* orthorhombic Sr2La2NbAs5 (space group Pmc2_1, No. 26), spin-paired calculation: r2SCAN meta-GGA ρ 5.29 g/cm^3, cohesive energy (E_coh) 4.59 eV per atom
* Zn2Ta2O7 (space group P-1): r2SCAN meta-GGA mean atomic volume 12 Å³/atom
* cubic TiMoMn2 (space group Fm-3m, No. 225): r2SCAN meta-GGA net spin moment 0.0 μB per atom
* hexagonal Mn3C6N8S3 (space group P-6, No. 174): r²SCAN+U+rVV10, by a search for non-collinear orders net magnetic moment (non-collinear calculation) 0.00 μB per formula unit
* monoclinic CuCd3Os4O13F (space group Cm, No. 8): r²SCAN+U mean atomic volume 12 Å³/atom
* Cu6InP3 (space group Pmm2): r²SCAN+rVV10 mean atomic volume 15 Å³/atom
* tetragonal K2RuO2 (space group P-42m, No. 111): r2SCAN meta-GGA bulk modulus B_0 23 GPa
* monoclinic NbCrP3 (space group P2_1/m, No. 11): r²SCAN+rVV10 mean atomic volume 15 Å³/atom
* monoclinic CuCd2O3 (space group C2/c, No. 15): r²SCAN+U net spin moment 0.0 μB per atom
* 211 MAX phase chromium aluminum carbide: DFT (PBEsol) ρ 5.51 g/cm^3, energy above the lowest-energy combination of other phases -48 meV per atom, DOS at E_F 0.73 per eV per atom; vs experiment: density = 5.24 g/cm³ (211 MAX phase)
* BaLa2MnO6 (space group F-43m): r²SCAN+U ΔH_f -3.0 eV per atom
* V9InSn2 (space group P-3c1): r²SCAN, intrinsic part, bands filled at 300 K spin Hall conductivity (r2SCAN) -171 ħ/e S/cm, unconventional spin Hall conductivity (r²SCAN, spin polarisation along the spin flow) 46 ħ/e S/cm
* monoclinic VSnAs2 (space group P2_1/m, No. 11): r²SCAN+rVV10 maximum magnetic moment on an individual atom 1.81 μ_B, magnetic polarization J 0.00 T, abs(P(E_F)) 0.00 %, ferromagnetic stabilization energy relative to the lowest competing magnetic order -89 meV per magnetic atom
* zinc silicate phase II: r2SCAN meta-GGA net spin moment 0.0 μB per atom
* Ge2TeS6 (space group P1): r²SCAN+rVV10 ρ 3.04 g/cm^3, energy above the lowest-energy combination of other phases 73 meV per atom, cohesive energy (E_coh) 3.42 eV per atom
* Ni2TeO6 (space group P312): r2SCAN meta-GGA modulus of elasticity in shear 33 GPa, elastic modulus 82 GPa
* Heusler Ni2ZrSn, compare: mixture: RPBE against the same mixture relaxed again RPBE reaction energy for formation from the competing phases 50 meV per atom
* tetragonal Cu2GeSb2S6 (space group P-42m, No. 111), (1 0 0) surface: r²SCAN+rVV10 (remark: may be polar) γ_surf 0.4 J m-2
* trigonal MgMoF8 (space group P-3, No. 147): HSE06+D3 calculated minimum direct band gap 5.56 eV, ρ 3.39 g/cm^3
* monoclinic BaMn3Se4 (space group Cm, No. 8): r2SCAN meta-GGA calculated band-gap energy 1.7 eV
* hexagonal BaV2O2F8 (space group P622, No. 177), start: r²SCAN: G0W0@r²SCAN minimum over k of E_c(k) − E_v(k) in r2SCAN-based G0W0 8.04 eV, lowest direct bandgap relative to the fundamental bandgap (one-shot GW from r2SCAN) 0.04 eV
* LaBiOSeS (space group P4/nmm): HSE06 hybrid DFT calculated minimum direct band gap 1.20 eV; vs experiment: band gap = 0.5 eV (polycrystal, diffuse reflectance)
* FeScAlCrTe6 (space group P21/m): r²SCAN+rVV10 maximum magnetic moment on an individual atom 3.41 μ_B, magnetic polarization J 0.12 T, ferromagnetic stabilization energy relative to the lowest competing magnetic order -114 meV per magnetic atom
* monoclinic KV3Si6O17 (space group C2/m, No. 12): r²SCAN+U+rVV10 maximum magnetic moment on an individual atom 1.55 μ_B, magnetic polarization J 0.00 T, ferromagnetic stabilization energy relative to the lowest competing magnetic order -12 meV per magnetic atom